First-principles data

GGA-PBE predicts that h-tungsten(VI) oxide [P6/mmm] has a lattice parameter a of 7.459 angstrom, a lattice parameter c of 3.834 angstrom, a density ρ of 6.251 g/cm3, an average nearest-neighbor distance of 1.919 angstrom and a shortest W nearest-neighbor distance of 1.917 angstrom. Measurements on it find a = 7.298, c = 3.899 Å (diffraction). Measurements on WO3 (monoclinic, P21/c) find a density of 7.2 g/cm³.
GGA-PBE predicts that InAl2N3 [Cm] (+1.2% biaxial strain in the (010) plane) has a lattice parameter a of 12.20 angstrom, a b lattice parameter of 3.230 angstrom, a lattice parameter c of 7.838 angstrom, a density ρ of 4.681 g/cm3, an average nearest-neighbor distance of 1.954 angstrom and a shortest bond length from N to its first coordination sphere of 1.872 angstrom.
GGA-PBEsol gives orthorhombic Ga2PAs [Pmn2_1] a lattice parameter a of 3.925 angstrom, a b lattice parameter of 7.853 angstrom, a lattice parameter c of 5.534 angstrom, a density ρ of 4.777 g/cm3, an average nearest-neighbor distance of 2.375 angstrom and a shortest bond length from As to its first coordination sphere of 2.431 angstrom.
GGA-PBEsol predicts that rhombohedral VMoTa2C4 [R-3m] has a lattice parameter a of 3.085 angstrom, a lattice parameter c of 29.86 angstrom, a density ρ of 11.28 g/cm3, an average nearest-neighbor distance of 2.161 angstrom, a shortest bond length from C to its first coordination sphere of 2.124 angstrom and a maximum distance from C to its first-shell neighbors of 2.201 angstrom.
GGA-PBEsol gives rhombohedral TaTiC2 [R-3m] (-3% biaxial strain in the (0001) plane) a lattice parameter a of 3.004 angstrom, a lattice parameter c of 15.41 angstrom, a density ρ of 10.46 g/cm3, an average nearest-neighbor distance of 2.149 angstrom, a shortest bond length from Ti to its first coordination sphere of 2.139 angstrom and a maximum distance from Ti to its first-shell neighbors of 2.139 angstrom.
rev-vdW-DF2 gives SnO [Cmce] a lattice parameter a of 4.600 angstrom, a b lattice parameter of 5.156 angstrom, a lattice parameter c of 12.13 angstrom, a density ρ of 6.222 g/cm3, an average nearest-neighbor distance of 2.162 angstrom and a shortest Sn nearest-neighbor distance of 2.162 angstrom. As measured, SnO (tetragonal, P4/nmm) has a density of 6.45 g/cm³ (298 K).
PBE+U predicts that monoclinic FeMnK2F6 [P2_1/m] has a lattice parameter a of 5.933 angstrom, a b lattice parameter of 8.486 angstrom, a lattice parameter c of 5.960 angstrom and a conventional-cell β of 91.00 degrees.
r2SCAN meta-GGA gives trigonal In5Cu6Ag [P3m1] (at 4 GPa) a lattice parameter a of 3.018 angstrom, a lattice parameter c of 25.66 angstrom, a density ρ of 8.723 g/cm3, an average nearest-neighbor distance of 2.597 angstrom, a shortest bond length from Ag to its first coordination sphere of 2.647 angstrom and a maximum distance from Ag to its first-shell neighbors of 3.018 angstrom.
GGA-PBEsol predicts that α-silicon nitride [P31c] has a lattice parameter a of 7.774 angstrom, a lattice parameter c of 5.635 angstrom, a density ρ of 3.160 g/cm3, an average nearest-neighbor distance of 1.732 angstrom, a shortest bond length from Si to its first coordination sphere of 1.726 angstrom and a maximum distance from Si to its first-shell neighbors of 1.753 angstrom. When it is measured, a = 7.758, c = 5.623 Å (α, single crystal) and the density is 3.2 g/cm³ (α, ceramic, hot pressed).
r2SCAN meta-GGA gives In2GaAlSb4 [P-4m2] a lattice parameter a of 4.492 angstrom, a lattice parameter c of 12.72 angstrom, a density ρ of 5.261 g/cm3, an average nearest-neighbor distance of 2.722 angstrom, a shortest bond length from Ga to its first coordination sphere of 2.689 angstrom and a maximum distance from Ga to its first-shell neighbors of 2.689 angstrom.
PBE+U gives rhombohedral V2YSbO6 [R3] a lattice parameter a of 5.458 angstrom and a lattice parameter c of 14.64 angstrom.
r2SCAN meta-GGA gives monoclinic Ti6CN5 [P2/m] (-3% uniaxial strain along [010]) a lattice parameter a of 5.246 angstrom, a b lattice parameter of 2.919 angstrom, a lattice parameter c of 7.425 angstrom, a density ρ of 5.393 g/cm3, an average nearest-neighbor distance of 2.101 angstrom and a shortest bond length from N to its first coordination sphere of 2.094 angstrom.
GGA-PBE predicts that hexagonal Pd2SeTe [P-6m2] (-2% biaxial strain in the (0001) plane) has a lattice parameter a of 3.980 angstrom, a lattice parameter c of 5.863 angstrom, a density ρ of 8.659 g/cm3, an average nearest-neighbor distance of 2.717 angstrom, a shortest bond length from Pd to its first coordination sphere of 2.709 angstrom and a maximum distance from Pd to its first-shell neighbors of 2.994 angstrom.
GGA-PBEsol predicts that tetragonal RuTiSr3O7 [I4mm] (-4.5% biaxial strain in the (110) plane) has a lattice parameter a of 3.856 angstrom, a lattice parameter c of 19.46 angstrom, a density ρ of 6.032 g/cm3, an average nearest-neighbor distance of 2.041 angstrom, a shortest bond length from O to its first coordination sphere of 1.889 angstrom and a maximum distance from O to its first-shell neighbors of 1.969 angstrom.
GGA-PBE gives monoclinic Ga2B3N3P2 [Cm] (at 5 GPa) a lattice parameter a of 9.798 angstrom, a b lattice parameter of 3.083 angstrom, a lattice parameter c of 7.539 angstrom, a density ρ of 4.491 g/cm3, an average nearest-neighbor distance of 1.718 angstrom and a shortest bond length from N to its first coordination sphere of 1.514 angstrom.
PBE+D3(BJ) gives monoclinic SnGeSSe3 [Pm] (+2.4% biaxial strain in the (001) plane) a lattice parameter a of 6.510 angstrom, a b lattice parameter of 3.773 angstrom, a lattice parameter c of 11.38 angstrom, a density ρ of 5.471 g/cm3, an average nearest-neighbor distance of 2.609 angstrom and a shortest bond length from Ge to its first coordination sphere of 2.503 angstrom.
GGA-PBEsol gives monoclinic V2BiLiO7 [C2] (-0.8% uniaxial strain along [001]) a lattice parameter a of 7.130 angstrom, a b lattice parameter of 8.763 angstrom, a lattice parameter c of 4.878 angstrom, a density ρ of 4.740 g/cm3, an average nearest-neighbor distance of 1.787 angstrom and a shortest bond length from Bi to its first coordination sphere of 2.212 angstrom.
PBE+U gives triclinic Mn3K4O6 [P-1] a lattice parameter a of 5.723 angstrom, a b lattice parameter of 5.754 angstrom and a lattice parameter c of 8.198 angstrom.
GGA-PBEsol predicts that orthorhombic Ga4AgAu [Pmn2_1] (+0.8% biaxial strain in the (010) plane) has a lattice parameter a of 3.594 angstrom, a b lattice parameter of 6.951 angstrom, a lattice parameter c of 8.514 angstrom, a density ρ of 9.115 g/cm3, an average nearest-neighbor distance of 2.655 angstrom and a shortest bond length from Au to its first coordination sphere of 2.594 angstrom.
rev-vdW-DF2 gives trigonal Ge2Ga2Te5 [P-3m1] (-1.5% biaxial strain in the (0001) plane) a lattice parameter a of 4.060 angstrom, a lattice parameter c of 16.87 angstrom, a density ρ of 6.363 g/cm3, an average nearest-neighbor distance of 2.825 angstrom, a shortest bond length from Ge to its first coordination sphere of 2.885 angstrom and a maximum distance from Ge to its first-shell neighbors of 2.969 angstrom.
GGA-PBE gives monoclinic NbTaLi2O6 [C2] (+0.5% uniaxial strain along [010]) a lattice parameter a of 5.090 angstrom, a b lattice parameter of 9.771 angstrom, a lattice parameter c of 5.145 angstrom, a density ρ of 5.060 g/cm3, an average nearest-neighbor distance of 1.983 angstrom and a shortest bond length from Li to its first coordination sphere of 2.049 angstrom.
PBE+U predicts that Ba3V2P4O18 [P-1] has a lattice parameter a of 4.833 angstrom, a b lattice parameter of 8.984 angstrom and a lattice parameter c of 9.553 angstrom.
GGA-PBE predicts that tetragonal CuNi [I4_1/amd] (+1.5% biaxial strain in the (001) plane) has a lattice parameter a of 3.628 angstrom, a lattice parameter c of 6.931 angstrom, a density ρ of 8.897 g/cm3, an average nearest-neighbor distance of 2.509 angstrom, a shortest bond length from Ni to its first coordination sphere of 2.509 angstrom and a maximum distance from Ni to its first-shell neighbors of 2.566 angstrom.
r2SCAN meta-GGA gives monoclinic Mo3TiN4 [P2/m] (-0.8% biaxial strain in the (100) plane) a lattice parameter a of 4.962 angstrom, a b lattice parameter of 2.836 angstrom, a lattice parameter c of 5.577 angstrom, a density ρ of 8.289 g/cm3, an average nearest-neighbor distance of 2.142 angstrom and a shortest bond length from N to its first coordination sphere of 2.124 angstrom.
GGA-PBEsol gives rhombohedral LiNa4F5 [R-3m] a lattice parameter a of 3.196 angstrom, a lattice parameter c of 39.41 angstrom, a density ρ of 2.770 g/cm3, an average nearest-neighbor distance of 2.252 angstrom, a shortest bond length from Na to its first coordination sphere of 2.296 angstrom and a maximum distance from Na to its first-shell neighbors of 2.297 angstrom.
DFT-LDA predicts that TaN [P-62m] has a lattice parameter a of 5.148 angstrom, a lattice parameter c of 2.876 angstrom, a density ρ of 14.71 g/cm3, an average nearest-neighbor distance of 2.063 angstrom and a shortest Ta nearest-neighbor distance of 2.025 angstrom. As measured, it has a = 5.196, c = 2.911 Å (diffraction) and a density of 14.1 g/cm³ (hexagonal, directly measured, not X-ray density).
GGA-PBEsol gives trigonal InBNP [P3m1] (-2.4% biaxial strain in the (0001) plane) a lattice parameter a of 3.259 angstrom, a lattice parameter c of 5.719 angstrom, a density ρ of 5.384 g/cm3, an average nearest-neighbor distance of 1.798 angstrom, a shortest bond length from B to its first coordination sphere of 1.531 angstrom and a maximum distance from B to its first-shell neighbors of 1.531 angstrom.
GGA-PBE predicts that rhombohedral Zn2STe [R3m] (+2.25% uniaxial strain along [0001]) has a lattice parameter a of 4.090 angstrom, a lattice parameter c of 20.60 angstrom, a density ρ of 4.847 g/cm3, an average nearest-neighbor distance of 2.451 angstrom, a shortest bond length from Zn to its first coordination sphere of 2.368 angstrom and a maximum distance from Zn to its first-shell neighbors of 2.693 angstrom.
GGA-PBEsol gives tetragonal Co2KSbAs [I4mm] a lattice parameter a of 3.791 angstrom, a lattice parameter c of 14.28 angstrom, a density ρ of 5.725 g/cm3, an average nearest-neighbor distance of 2.523 angstrom, a shortest bond length from Sb to its first coordination sphere of 2.469 angstrom and a maximum distance from Sb to its first-shell neighbors of 2.469 angstrom.
GGA-PBEsol gives monoclinic SnSi9C2 [Cm] a lattice parameter a of 12.23 angstrom, a b lattice parameter of 3.588 angstrom, a lattice parameter c of 10.34 angstrom, a density ρ of 3.186 g/cm3, an average nearest-neighbor distance of 2.086 angstrom and a conventional-cell β of 114.7 degrees.
GGA-PBEsol gives trigonal AlBN2 [P3m1] a lattice parameter a of 2.851 angstrom, a lattice parameter c of 4.665 angstrom, a density ρ of 3.327 g/cm3, an average nearest-neighbor distance of 1.641 angstrom, a shortest bond length from Al to its first coordination sphere of 1.800 angstrom and a maximum distance from Al to its first-shell neighbors of 1.891 angstrom.
GGA-PBE predicts that rhombohedral Sc3GaO6 [R-3] (at 12 GPa) has a lattice parameter a of 5.219 angstrom, a lattice parameter c of 14.17 angstrom, a density ρ of 4.481 g/cm3, an average nearest-neighbor distance of 2.000 angstrom, a shortest bond length from Ga to its first coordination sphere of 1.987 angstrom and a maximum distance from Ga to its first-shell neighbors of 1.987 angstrom.